Formula, Symmetry, System, Theory, Calculated E_gap [eV], experiment
monoclinic Al4CoNb2, Cm, ↑↓↑↓ spin stacking of (110) planes, r2SCAN+rVV10, 0.0, -
rhombohedral Al3Ga4P6As, R3m, -, DFT (r2SCAN), 1.7, -
monoclinic Zr2Hf3N4, C2/m, +2.4% biaxial strain parallel to (001), WC, 0.0, -
hexagonal potassium lutetium sulfide, P6_3/mmc, -, HSE03, 3.2, "KLuS2 (R-3m): optical gap 4.03 eV (at room temperature, by photoluminescence excitation, on Eu-doped single-crystalline platelets)"
orthorhombic AlPt2Ca2, Immm, -, r2SCAN+rVV10, 0.0, -
trigonal Bi4Ag2Mg2Sr3, P-3m1, +1.2% biaxial strain parallel to (0001), DFT (r2SCAN), 0.0, -
orthorhombic ordered Si0.5Ge0.4Sn0.1, Imm2, [001] axis strained uniaxially by +2.4%, hybrid DFT (HSE06), 0.8, -
Cu2SrSnSe4, I-42m, -, TPSSh, 0.4, -